According to HSE06, KGeH3 in P21/m has a calculated band gap of 3.11 eV.
According to HSE06, double perovskite LiSm$_2$IrO$_6$ (remark: 4f levels left out) has a calculated band gap of 1.52 eV.
According to HSE06, potassium hafnium tin sulfide (K$_2$HfSnS$_4$) in P2/m has a calculated band gap of 0.59 eV.
At the HSE06 level, palladium copper telluride (Pd$_8$Cu$_2$Te) in C2/m shows a calculated band gap of 0.00 eV.
According to HSE06, Sr4Se3S in P4/mmm has a calculated band gap of 3.10 eV.
According to HSE06, sodium bismuth rhodium oxide (NaBiRhO$_4$) in Imma has a calculated band gap of 0.00 eV.
According to r²SCAN, GeB2S4 in Cccm has a calculated band gap of 2.03 eV.
At the HSE06 level, barium platinum neptunium oxide (BaPtNpO$_6$) in P312 shows a calculated band gap of 2.96 eV.
At the GW (G0W0 from r2SCAN) level, BaSc$_2$(SeO$_3$)$_4$ in P$\bar{1}$ shows a calculated band gap of 6.87 eV.
At the r²SCAN level, the Ca-Pt compound Ca$_2$Pt in Fm$\bar{3}$m shows a calculated band gap of 0.00 eV.
According to HSE06, rubidium mercury oxide (Rb$_2$HgO) in Cm has a calculated band gap of 1.47 eV.
At the HSE06 level, Rb$_2$Hg(SeO$_3$)$_2$ in R$\bar{3}$m shows a calculated band gap of 3.69 eV.
At the HSE06 level, ThRuOsGe2 in I-4m2 shows a calculated band gap of 0.00 eV.
According to r²SCAN, lanthanum palladium silicide (La$_2$Pd$_5$Si$_2$) in P4/mmm has a calculated band gap of 0.00 eV.
According to r²SCAN, strontium nickel copper arsenide (Sr$_3$Ni$_2$Cu$_2$As$_4$) in P$\bar{3}$m1 has a calculated band gap of 0.00 eV.
At the HSE06 level, Li2CoMnCl6 in R3 shows a calculated band gap of 4.08 eV.
According to HSE06, Sr4As3 in I-43d has a calculated band gap of 0.00 eV.
At the HSE06 level, potassium aluminum arsenide (K$_3$Al$_2$As$_3$) in P2$_1$/m shows a calculated band gap of 2.09 eV.
At the HSE06 level, C$_{10}$H$_6$Cd$_2$O$_{10}$ in C2/c shows a calculated band gap of 4.02 eV.
At the HSE06 level, half-Heusler TiIrSb in F$\bar{4}$3m shows a calculated band gap of 1.69 eV. Experimentally, it has an optical gap of 2.4 eV (diffuse reflectance).
At the HSE06 level, cesium gadolinium manganese sulfide (CsGdMnS$_3$) in Cmcm shows a calculated band gap of 3.09 eV.
At the HSE06 level, C$_5$H$_8$AgBrN$_2$ in C2/m shows a calculated band gap of 3.62 eV.
At the HSE06 level, calcium chromium niobium oxide (Ca$_2$CrNbO$_6$) in P2$_1$/c shows a calculated band gap of 3.68 eV.
According to r²SCAN, the Sc-Ni-Zn-Ga compound Sc$_2$Ni$_4$ZnGa$_3$ in P$\bar{4}$m2 has a calculated band gap of 0.00 eV.